{"formula": "Ag2SiS3", "sg": "Cc", "xc": "HSE06", "theoretical band gap [eV]": 2.47}
{"formula": "AgAu", "sg": "R-3m, #166", "xc": "PBEsol", "transverse speed of sound in a polycrystal [km/s]": 1.481, "elastic Debye temperature [K]": 194.8}
{"formula": "AlNiRuZr", "sg": "F-43m, #216", "xc": "r2SCAN", "remark": "without LO-TO splitting", "highest zone-center phonon [cm-1]": 286}
{"formula": "Ba2SeTe", "sg": "R-3m", "xc": "r2SCAN", "shear modulus (Hill average) [GPa]": 20.18, "Young's modulus (Hill average) [GPa]": 50.67, "elastic constant C11 [GPa]": 59.91, "elastic constant C12 [GPa]": 19.13, "elastic constant C13 [GPa]": 25.04}
{"formula": "Th2N2BrCl", "sg": "P4mm, #99", "xc": "PBEsol", "static dielectric constant": 22.1}
{"formula": "In2RuFeSc2", "sg": "Amm2, #38", "case": "[100] axis strained uniaxially by +3.6%", "xc": "HSE06", "volume [Å³/atom]": 18.0}
{"formula": "CoSr2BaSi2O8", "sg": "P-3m1, #164", "xc": "HSE06", "theoretical band gap [eV]": 4.30}
{"formula": "LiYRhSb", "sg": "F-43m", "xc": "LDA", "volume [Å³/atom]": 17.2}
{"formula": "ZnCdMgO3", "sg": "P3m1, #156", "xc": "r2SCAN", "formation energy [eV/atom]": -1.87}
{"formula": "Sr2SbH", "sg": "P4/nmm", "xc": "PBEsol", "lowest optical phonon at the zone centre (negative if imaginary) [cm⁻¹]": 60.88}
{"formula": "Ti4C2GeSn", "sg": "P-6m2", "xc": "HSE06", "remark": "doubtful: it includes the strain energy of another functional's geometry", "formation energy [eV/atom]": -0.89}
{"formula": "Ga2AlAsBi2", "sg": "P3m1", "xc": "r2SCAN", "formation energy [eV/atom]": -0.11}
{"formula": "Co4Si", "sg": "I4/m", "case": "-1.5% uniaxial strain along [001], other dimensions held", "xc": "r2SCAN", "lowest optical phonon at the zone centre (negative if imaginary) [cm⁻¹]": 184.0}
{"formula": "RhSrO6I", "sg": "P312, #149", "xc": "PBEsol", "elastic constant C13 [GPa]": 57.96, "elastic constant C33 [GPa]": 110.3, "elastic constant C44 [GPa]": 42.18, "Poisson's ratio (Hill average)": 0.304, "longitudinal speed of sound in a polycrystal [km/s]": 5.466, "transverse speed of sound in a polycrystal [km/s]": 2.899}
{"formula": "BiEr2Te", "sg": "R-3m, #166", "xc": "HSE06", "theoretical band gap [eV]": 0.00}
{"formula": "Si5GeP6", "sg": "Cm, #8", "xc": "r²SCAN+D3(BJ)", "formation energy [eV/atom]": -0.14}
{"formula": "Mo", "case": "[110] axis strained uniaxially by +0.5%", "xc": "PBEsol", "volume [Å³/atom]": 15.3, "measured": "unstrained Mo (Im-3m): volume = 15.58 Å³/atom (diffraction)"}
{"formula": "low-pressure Mg3BN3", "case": "biaxially strained by -0.75% in the (0001) plane", "xc": "HSE06", "remark": "without LO-TO splitting", "highest zone-center phonon [cm-1]": 1880}
{"formula": "CsNa2BN2", "sg": "I4/mmm", "xc": "LDA", "remark": "without LO-TO splitting", "highest zone-center phonon [cm-1]": 1690}
{"formula": "HfLi4S4", "sg": "I-42m, #121", "xc": "HSE06", "density [g/cm³]": 2.820, "mean distance to the nearest neighbour [Å]": 2.429, "lattice constant a [Å]": 5.991, "lattice constant c [Å]": 10.97, "mean distance from the Hf site to its 4 nearest neighbours [Å]": 2.360}
{"formula": "PbAg2SrS4", "sg": "I-42m, #121", "xc": "LDA", "volume [Å³/atom]": 22.0}
{"formula": "Hf2Pt3", "sg": "I4/mmm", "xc": "SCAN+rVV10", "theoretical band gap [eV]": 0.00}
{"formula": "Mo2WTa2", "sg": "I4mm, #107", "xc": "r²SCAN+SOC", "volume [Å³/atom]": 16.5}
{"formula": "Be2SrAs2", "sg": "I4/mmm, #139", "xc": "BEEF-vdW", "volume [Å³/atom]": 18.8}